First-principles data

LaScIn2O6 in P-3m1, No. 164 was studied in WC (remark: doubtful), where its mh* (harmonic average over directions) equals 2.774 m₀. Measurements on ZrO2 (monoclinic, P21/c) find a formation enthalpy of -1080 kJ/mol (298 K). rutile-type zirconia was studied in TPSS (remark: doubtful: it includes the strain energy of another functional's geometry), where its ΔHf equals -3.45 eV atom⁻¹. ordered In0.5Ga1.5O3 in R3, No. 146 (+2.4% (0001) biaxial strain, out-of-plane dimension fixed) was studied in DFT-PBEsol, where its CBM effective mass equals 0.17 m₀. Within PW91, Ni6GaSi2 in P-62m, No. 189 is found to have a calculated energy gap of 0.00 eV. Cd4SeTe3 in P3m1 was studied in DFT-PBE, where its calculated Eg (direct) equals 0.316 eV. Mg2CdAsP in Pmm2 was studied in DFT-PBEsol, where its unit-cell edge length a equals 3.822 angstrom, its lattice parameter b equals 3.856 angstrom, its c-axis length equals 20.71 angstrom, its ρ_calc equals 4.356 g/cm³, its mean NN distance equals 2.640 angstrom and its minimum first-shell distance around As equals 2.693 angstrom. Within DFT-PBE, LaPdInO4 in I4mm is found to have an average volume per atom of 13.9 Å^3/atom. Within MACE-MPA-0 (machine-learned potential), In3B2P2As3 in R3m, No. 160 is found to have an average volume per atom of 22.0 Å^3/atom. SnHfSiO6 in P2, No. 3 (uniaxial [010] strain of +1.5%) was studied in HSE06@PBE, where its calculated Eg (direct) equals 5.340 eV. Within DFT-PBEsol, ReRu2Si in Fm-3m, No. 225 is found to have a N(E) within ~0.2 eV of EF of 1.432 states/eV per atom, an avg. Fermi velocity vF of 2.337 10⁵ m/s, a spin polarization ratio near the Fermi energy of 20.14 % and a maximum spin magnetic moment on a single atom of 0.389 μ_B. α-bismuth ferrite was studied in DFT (r2SCAN), where its lowest optical phonon frequency at Γ (imaginary shown as negative) equals 81.22 1/cm. Within DFT-PBE, CsNaF2 in R-3m is found to have a unit-cell edge length a of 3.806 angstrom, a c-axis length of 19.23 angstrom, a ρ_calc of 4.003 g/cm³ and a mean NN distance of 2.631 angstrom. Fe3Co5 in Amm2, No. 38 was studied in MEAM (force field), where its average volume per atom equals 11.4 Å^3/atom. Within PET-MAD-S 1.6 (machine-learned potential), Sc2YN3 in I4/mmm, No. 139 is found to have an average volume per atom of 12.5 Å^3/atom. Within DFT-PBEsol, Ti2RuCu in P4mm, No. 99 is found to have a unit-cell edge length a of 3.137 angstrom, a c-axis length of 5.717 angstrom, a ρ_calc of 7.686 g/cm³ and a mean NN distance of 2.562 angstrom. Within Stillinger-Weber (force field), ordered Hg0.5Zn0.5S in R3m, No. 160 is found to have an average volume per atom of 22.3 Å^3/atom. Within DFT (LDA), FeAu7 in I4/mmm, No. 139 is found to have a total magnetic moment per atom of 0.00 μB/atom. Within DFT-PBE, Ni5Zn2B2As in P4/mbm is found to have an average volume per atom of 10.9 Å^3/atom. HfNbAlC in P-3m1, No. 164 was studied in DFT-PBEsol, where its N(E) within ~0.4 eV of EF equals 0.343 states/eV per atom. Within PET-MAD-S 1.6 (machine-learned potential), LiPdGa2 in Fm-3m, No. 225 (ε_biax = +0.8% in the (001) plane) is found to have a lowest optical phonon frequency at Γ (imaginary shown as negative) of 135.7 1/cm. CoPdGeSi in Pmm2, No. 25 was studied in DFT-PBE, where its avg. Fermi velocity vF equals 3.496 10⁵ m/s. Experimentally, GeO2 (P3221) has a refractive index of 1.735 (quartz) and a size of the birefringence of 0.04 (hexagonal). Experimentally, GeO2 (P42/mnm) has an electronic permittivity of 4.1 (in the basal plane). quartz-type germanium dioxide was studied in DFT-PBE, where its lowest optical phonon frequency at Γ (imaginary shown as negative) equals 111.5 1/cm, its mean electronic dielectric constant ε∞ equals 3.125, its static refractive index n(0) averaged over directions equals 1.768 and its double refraction (ne − no) equals 0.031. Within PBE+D3(BJ), Al4B4N4As3P in P-6m2, No. 187 (+4.5% (0001) biaxial strain, out-of-plane dimension fixed) is found to have an E_strained − E_unstrained of 92.61 meV/atom and an average in-plane stress (σxx + σyy)/2 (tensile > 0) of 20.07 GPa. When unstrained MoP (P-6m2) is measured, the volume is 14.35 Å³/atom (diffraction). molybdenum phosphide in P63/mmc, No. 194 (ε_biax = +2% in the (0001) plane) was studied in DFT (LDA), where its average volume per atom equals 14.4 Å^3/atom. Within DFT (LDA), Pt3Ga7 in Im-3m is found to have an average volume per atom of 16.5 Å^3/atom. In experiments on Au (Fm-3m), the bulk modulus is 167 GPa (fcc, 298 K). Within DFT-PBEsol, Au in Fm-3m is found to have a B0 of 176 GPa. Within DFT-PBE, ZrNb3O8 in C222, No. 21 (remark: doubtful: it includes the strain energy of another functional's geometry) is found to have a ΔHf of -2.60 eV atom⁻¹. MgCdZn2O4 in P3m1 was studied in PBE+D4 (remark: doubtful: the gap is so narrow that the bands may be crossed or inverted), where its calculated energy gap equals 0.12 eV. Within DFT (r2SCAN), Cu3Au-type Ni3Pt (remark: doubtful: it includes the strain energy of another functional's geometry) is found to have a ΔHf of -0.09 eV atom⁻¹. RuSi2 in Fm-3m, No. 225 was studied in DFT-PBE, where its average volume per atom equals 15.2 Å^3/atom. Within DFT-PBE, InSc3O6 in Cm, No. 8 is found to have a unit-cell edge length a of 13.28 angstrom, a lattice parameter b of 3.329 angstrom, a c-axis length of 6.378 angstrom, a ρ_calc of 4.205 g/cm³, a mean NN distance of 2.026 angstrom and a β (conventional cell) of 104.5 degrees. Within PET-OMat-S (machine-learned potential), wurtzite indium antimonide (ε_biax = +2% in the (11-20) plane) is found to have an E_strained − E_unstrained of 6.436 meV/atom and an average in-plane stress (σxx + σyy)/2 (tensile > 0) of 1.344 GPa.